Simulation summary

Calculations on Zr2PdAu (Fm-3m) with TM yield a D(E) averaged from about 0.2 eV below to about 0.2 eV above E_F of 1.182 states/eV per atom and a mean magnitude of the group velocity on the Fermi surface of 3.956 10⁵ m/s.
Calculations on MgTiIr2 (Fm-3m) with r2SCAN yield a Poisson's ratio (Voigt–Reuss–Hill average) of 0.258, a v_L (polycrystal) of 5.429 km/s, a transverse sound velocity v_t of the polycrystalline aggregate of 3.099 km/s and a Θ_D (elastic) of 419.7 K.
Calculations on Ruddlesden–Popper Sr3Ti2O7 (I4/mmm) with HSE06 yield a volume of 12.8 Å3/atom. In experiments on it, the volume is 12.92 Å³/atom (diffraction).
With optB88-vdW, we obtain for Sr4GeTe5 (I4/mmm) a m_e* of 0.19 m0.
With LDA, we obtain for NiAu3In8 (Pm-3m) a compression modulus of 88 GPa.
Calculations on InB4P5 (R3m) with r2SCAN yield a D_calc of 3.625 g/cm3, a mean nearest-neighbor separation of 2.015 angstrom, a lattice parameter along the a axis of 3.167 angstrom, a lattice constant c of 49.51 angstrom and an avg. NN distance at the In site (4 neighbors) of 3.041 angstrom.
Calculations on TiV2Ga3 (Cmmm) (+1.2% uniaxial deformation along [010]) with PBEsol yield a volume of 14.0 Å3/atom.
With SevenNet-l3i5 (machine-learned potential), we obtain for RhIr2Al4 (R-3m) a compression modulus of 173 GPa.
With PBEsol, we obtain for ZrNi6Si4 (P-6m2) a D(E) averaged from about 0.4 eV below to about 0.4 eV above E_F of 0.499 states/eV per atom, a G_H of 87.06 GPa, a Hill-averaged Young's modulus of 228.9 GPa, a C11 of 307.1 GPa, a C12 of 160.5 GPa and a C13 of 147.3 GPa.
With HSE06, we obtain for Ta2WIr (Fm-3m) a volume of 16.3 Å3/atom.
Calculations on Gd3ZrO (P-4m2) (-4.5% uniaxial deformation along [001], cell otherwise fixed) with HSE06 yield a magnetization M of 0.00 μB/atom.
With SevenNet-0 (machine-learned potential), we obtain for V6CuPd (Pm-3) (remark: without LO-TO splitting) a highest optical phonon frequency at Γ of 239 cm⁻¹.
With PBEsol, we obtain for In3Se (R-3m) a phonon-limited in-plane resistivity ρ_ab at 300 K of 28.45 μΩ·cm, a c-axis electron-phonon resistivity at 300 K of 26.56 μΩ·cm, an e-ph coupling constant of 0.895 and an electronic mean free path at T = 300 K of 5.255 nm.
Calculations on half-Heusler ScPdSb (+1% (001) biaxial strain) with HSE06 yield a theoretical E_g (direct) of 1.404 eV.
With r2SCAN+D3(BJ), we obtain for Au4S4IBr3 (P1) (remark: doubtful) a hole conductivity effective mass (directional harmonic mean) of 1.851 m0.
With r2SCAN, we obtain for Ba2VO4 (I4/mmm) (+1% (100) biaxial strain) a frequency of the lowest Γ-point optical mode (negative values denote imaginary frequencies) of -140.0 cm⁻¹.
With PBEsol, we obtain for Zn6SeTe5 (R3) (remark: doubtful) a mean clamped-ion dielectric constant of 8.617 and a directionally averaged long-wavelength refractive index of 2.935.
With PBEsol+D3, we obtain for ZnBeSi2As4 (I-4) a volume of 19.7 Å3/atom.
With r2SCAN, we obtain for CsRbSn2O3 (R-3m) a hole conductivity effective mass (directional harmonic mean) of 0.267 m0.
Calculations on LuAuF6 (R-3) with rev-vdW-DF2+U+SOC yield a D(E) averaged from about 0.2 eV below to about 0.2 eV above E_F of 0.859 states/eV per atom.
With r2SCAN, we obtain for NiPtF6 (R-3) (-1.5% (10-10) biaxial strain) a magnetization M of 0.25 μB/atom. Measurements on unstrained NiPtF6 (LiSbF6 type, R-3) find a saturation moment per atom of 0.136 μB (4.2 K, magnetization vs 1/H).
Calculations on ordered MgSe0.5Te0.5 (I-42d) (+2.4% (001) biaxial strain) with PBEsol+SOC yield a theoretical band gap of 1.93 eV.
Calculations on AuNi2Zn (I-4m2) with TM yield a theoretical band gap of 0.00 eV.
With TM, we obtain for CuIn3Sb2S2 (P-4m2) a theoretical band gap of 0.00 eV.